Computed values

Crystal  Symmetry  Method  Remark  Result  measured
Ga4Mo2Ti3Hf3  C2/m, monoclinic  hybrid DFT (HSE06)  -  E_f -0.43 eV atom⁻¹  -
SrS2  Immm  DFT-PBEsol  without LO-TO splitting  top zone-centre optical mode 465 1/cm  SrS2 (C2/c): highest zone-centre phonon = 474 cm⁻¹ (nanostructure, Raman)
ordered Ga0.6Al0.4N  I-4m2, tetragonal  PET-OMat-S (machine-learned potential)  -  cell volume per atom 11.3 A^3/atom  -
ordered SrAs0.25P2.75  P1, triclinic  r²SCAN+D4+SOC  doubtful  electron effective mass m* 0.66 mₑ  -